First-principles data

Au3Cu (space group Pmmn, No. 59), -0.8% equibiaxial strain in (001) / DFT (PBEsol) / average volume per atom: 15.6 Å^3/atom [measured: unstrained Au3Cu (Pm-3m): volume 17.07 Å³/atom (diffraction)]
RuIr6Ni (space group P4/mmm, No. 123) / SOGGA / average volume per atom: 13.5 Å^3/atom